DFT results

Q: What does DFT-PBE give for cubic CoFeNi2 (space group F-43m, #216) (external pressure of 9 GPa)?
A: The lattice parameter a is 5.557 angstrom, the D_calc is 8.986 g/cm3, the ⟨d_NN⟩ is 2.406 angstrom, the minimum distance from Co to its nearest neighbors is 2.406 angstrom, the distance from cobalt to the furthest atom in its first coordination sphere is 2.406 angstrom and the change in cell volume is -4.197 %.

Task: estimate the DFT-PBE result for SrSc2NbO6 (space group R32) (on the lattice of SrSc2TiO6).
Answer: density of electronic states g(E) within roughly 0.2 eV on either side of the Fermi level 0.571 states/eV per atom

Q: What does DFT-PBEsol give for rhombohedral BrClK2O6 (space group R3m, #160) (+1.2% uniaxial strain parallel to [1-100])?
A: The lattice parameter a is 5.887 angstrom, the c-axis lattice parameter is 16.94 angstrom, the D_calc is 2.857 g/cm3, the ⟨d_NN⟩ is 1.840 angstrom, the minimum distance from Cl to its nearest neighbors is 1.507 angstrom and the distance from chlorine to the furthest atom in its first coordination sphere is 1.508 angstrom.

Task: estimate the rigid-ion Morse (force field) result for tetragonal O2Zr (+1% uniaxial strain parallel to [110]) (remark: doubtful).
Answer: strain energy per atom 2.153 meV atom⁻¹ and uniaxial normal stress (compression negative) 6.249 GPa

Q: What does PET-OMAD-S (machine-learned potential) give for orthorhombic AsPPt10Tl2 (space group Pmmm, #47)?
A: The minimum optical phonon frequency ω_min at the Γ point (imaginary modes negative) is 52.65 cm⁻¹.

Task: estimate the MEAM (force field) result for trigonal Co5MnNi4 (space group P3m1, #156) (-1.5% uniaxial strain parallel to [1-100]).
Answer: strain energy per atom 1.910 meV atom⁻¹ and uniaxial normal stress (compression negative) -3.689 GPa

Q: What does r2SCAN+rVV10 give for tetragonal NiPtRu2 (space group P4/mmm, #123) (+2.4% strain along [100], no Poisson relaxation)?
A: The density of electronic states g(E) within roughly 0.2 eV on either side of the Fermi level is 1.578 states/eV per atom and the Fermi velocity averaged over the Fermi surface is 3.212 10⁵ m/s.

Q: What does r2SCAN+D3(BJ) give for orthorhombic Cd2MgO4Sn (space group Amm2, #38) (-2% uniaxial strain parallel to [010])?
A: The electron effective mass m* is 0.35 m_0.

Task: estimate the WC result for tetragonal HfN2Zr (space group P4/mmm, #123).
Answer: density of electronic states g(E) within roughly 0.2 eV on either side of the Fermi level 0.308 states/eV per atom and Fermi velocity averaged over the Fermi surface 10.15 10⁵ m/s

Q: What does DFT-PBE give for orthorhombic Hf2NbO8Zr (space group Pmm2, #25) (+1.5% strain along [100], no Poisson relaxation)?
A: The ⟨d_NN⟩ is 2.068 angstrom, the minimum distance from Nb to its nearest neighbors is 2.044 angstrom and the distance from niobium to the furthest atom in its first coordination sphere is 2.063 angstrom.

Q: What does GLLB-SC give for a 2D form of MoS6W2?
A: The computed E_g is 2.50 eV.

Q: What does DFT (LDA) give for hexagonal CSSb2 (space group P6_3/mmc, #194)?
A: The density of electronic states g(E) within roughly 0.2 eV on either side of the Fermi level is 0.246 states/eV per atom.

Q: What does DFT-PBEsol give for trigonal Mo3Re7 (space group P3m1, #156) (external pressure of 10 GPa)?
A: The lattice parameter a is 2.729 angstrom, the c-axis lattice parameter is 22.44 angstrom, the D_calc is 18.27 g/cm3, the ⟨d_NN⟩ is 2.699 angstrom, the minimum distance from Mo to its nearest neighbors is 2.729 angstrom and the distance from molybdenum to the furthest atom in its first coordination sphere is 2.851 angstrom.

Q: What does PET-OMat-S+D3(BJ) (machine-learned potential) give for monoclinic BiCs2O4V (space group C2, #5)?
A: The K_0 is 23 GPa.

Q: What does HSE06@PBE give for tetragonal Hf2O8SiSn (space group I-4m2, #119) (under biaxial strain of -1.5% in the (110) plane)?
A: The computed E_g is 5.51 eV.

Task: estimate the DFT-r2SCAN result for cubic MgMnO3 (space group Pm-3m, #221).
Answer: volume 10.0 Å3/atom

Task: estimate the DFT-PBE result for orthorhombic As2PbS4 (space group Pnma, #62).
Answer: orientationally averaged effective hole mass (harmonic average) 0.861 m_0

Task: estimate the MACE-MPA-0 (machine-learned potential) result for orthorhombic LuN3Sc2 (space group Immm, #71).
Answer: K_0 193 GPa

Q: What does vdW-DF2 give for 2H-Te2W?
A: The volume is 29.6 Å3/atom.

Q: What does DFT-PBE give for KAlZr2O6 (space group Amm2)?
A: The E_f is -2.85 eV atom⁻¹.

Q: What does DFT-PBE give for a 2D form of MoReTe4?
A: The work function φ is 4.32 eV.

Q: What does DFT-PBEsol give for orthorhombic AlAs3Ga2 (space group Imm2, #44) (under biaxial strain of -0.8% in the (001) plane)?
A: The strain energy per atom is 1.006 meV atom⁻¹ and the mean biaxial stress (tension positive) is -0.896 GPa.

Q: What does DFT-PBEsol give for WC-type NNb (space group P-6m2, #187)?
A: The density of electronic states g(E) within roughly 0.2 eV on either side of the Fermi level is 0.117 states/eV per atom and the E − E_WZ is -451.5 meV atom⁻¹.

Task: estimate the PBE+D3(BJ) result for I (space group Fmmm) (at 2 GPa).
Answer: volume 36.6 Å3/atom
In the lab, I (Cmce) at ambient pressure shows a volume of 41.15 Å³/atom (100 K, diffraction).

Task: estimate the DFT (LDA) result for tetragonal Ge2HfNbO8 (space group I-4m2, #119) (remark: doubtful: it includes the strain energy of another functional's geometry).
Answer: E_f -2.57 eV atom⁻¹

Task: estimate the DFT-PBEsol result for AgCuSn (space group I4mm) (at 4 GPa).
Answer: volume 16.6 Å3/atom

Task: estimate the MACE-MPA-0+D3(BJ) (machine-learned potential) result for monoclinic AlO6Y3 (space group Cm, #8) (remark: without LO-TO splitting).
Answer: highest phonon wavenumber at q = 0 (without LO–TO splitting) 717 cm⁻¹

Q: What does DFT (LDA) give for orthorhombic GeO4Si (space group Cmmm, #65)?
A: The computed minimum direct band gap is 3.346 eV.

Task: estimate the DFT-PBEsol result for Mg3Au (space group P63/mmc).
Answer: computed E_g 0.00 eV

Q: What does DFT-PBE give for tetragonal AlCr3GaMn (space group P4mm, #99)?
A: The computed E_g is 0.00 eV.

Q: What does optB86b-vdW give for tetragonal CoGe2S4Zn (space group P4/mmm, #123) (remark: doubtful)?
A: The maximum local spin moment is 0.748 Bohr magnetons.

Q: What does MACE-MPA-0 (machine-learned potential) give for hexagonal LuMg2 (space group P6_3/mmc, #194)?
A: The E_f is 0.03 eV atom⁻¹.